Calculated properties

Task: estimate the r²SCANh result for carlinite (Tl2S).
Answer: V/N 30.7 Å3/atom
In the lab, it shows a volume of 28.71 Å³/atom (diffraction).

Task: estimate the DFT-PBEsol result for LiF.
Answer: ion-clamped dielectric constant 2.09
As measured, LiF (Fm-3m) has an electronic permittivity of 1.91.

Q: What does SCAN give for chalcopyrite AgGaSe2?
A: The compression modulus is 59 GPa.
In experiments on AgGaSe2 (I-42d), the bulk modulus is 59.8 GPa (chalcopyrite).

Task: estimate the MS2 result for ε-FeSi (P213).
Answer: formation energy -0.39 eV per atom
As measured, it has a formation enthalpy of -76.9 kJ/mol (298 K).

Q: What does hybrid DFT (HSE06) give for C15 ZrMo2?
A: The a is 7.549 Å.
In experiments on it, a = 7.588 Å (C15).

Task: estimate the optB86b-vdW result for Ba2Cu3O4Cl2 (I4/mmm, tetragonal).
Answer: a 5.529 Å and lattice constant c 13.796 Å
In the lab, it shows a = 5.517, c = 13.808 Å (diffraction).

Q: What does revPBE+D3 give for BaMn2P2 (I4/mmm, tetragonal)?
A: The compression modulus is 94 GPa.

Q: What does PET-OMat (a learned potential that was trained on PBE), at its own relaxed structure and not DFT's give for Sr(OH)2 (Pnma, orthorhombic)?
A: The V/N is 12.1 Å3/atom.

Task: estimate the rVV10 result for KAg2SbS4 (I-42m).
Answer: formation energy -0.41 eV per atom

Task: estimate the an optimally tuned hybrid with spin-orbit coupling result for calcite-type GaBO3 (R-3c) (on the r2SCAN structure).
Answer: theoretical Eg^dir 7.52 eV

Q: What does rev-vdW-DF2 give for B27-TiB?
A: The formation energy is -0.85 eV per atom.
Experimentally, it has a formation enthalpy of -160 kJ/mol (298 K).

Task: estimate the DFT (r2SCAN) result for double perovskite Ca2AlTaO6 (r2SCAN-D4 optimized structure) (remark: of the electrons alone, at long wavelengths).
Answer: optical index n 2.00 and refractive index anisotropy (Δn) 0.0146

Q: What does BEEF-vdW give for CrSi (P213, cubic)?
A: The total magnetic moment per atom is 0.31 μB per atom.

Task: estimate the revPBE result for MnV2O4 (Fd-3m, cubic).
Answer: V/N 11.2 Å3/atom
As measured, it has a volume of 11.04 Å³/atom (diffraction).

Task: estimate the HSE06+D3 result for Mn2Mo3O8 (P63mc) (remark: D3 may have made this false).
Answer: Mn spin magnetic moment ms 4.16 μB and Mo spin magnetic moment ms 0.00 μB
Measurements on it find an ordered moment of 4.3 μB (for Mn, 4.2 K, neutron powder diffraction).

Q: What does vdW-DF2 give for Y2C electride?
A: The V/N is 23.9 Å3/atom.
Experiment gives Y2C (R-3m) a volume of 22.71 Å³/atom (diffraction).

Q: What does PBE+D3 give for K2PdSe10 (Pbam, orthorhombic)?
A: The V/N is 28.1 Å3/atom.

Q: What does BLYP give for zinc blende BeSe?
A: The formation energy is -0.90 eV per atom.

Task: estimate the OFR2 result for Pd2ZrGa (Fm-3m, cubic).
Answer: V/N 16.3 Å3/atom

Q: What does BEEF-vdW give for Zn2Mo3O8 (P63mc, hexagonal)?
A: The V/N is 11.4 Å3/atom.
In the lab, Zn2Mo3O8 (P63mc) shows a volume of 11.03 Å³/atom (293 K, diffraction).

Task: estimate the LAK result for half-Heusler HfPtSn.
Answer: theoretical Eg^dir 2.41 eV

Task: estimate the PBE0 result for SmPd2Al3 (P6/mmm, hexagonal).
Answer: V/N 17.8 Å3/atom
When it is measured, the volume is 17.76 Å³/atom (diffraction).

Task: estimate the DFT (r2SCAN) result for orthorhombic NdFeO3.
Answer: V/N 11.9 Å3/atom
Experiment gives NdFeO3 (Pnma) a volume of 11.82 Å³/atom (293 K, diffraction).

Task: estimate the DFT (r2SCAN) result for Gd4GaSbS9 (Aea2).
Answer: Gd spin magnetic moment ms 6.97 μB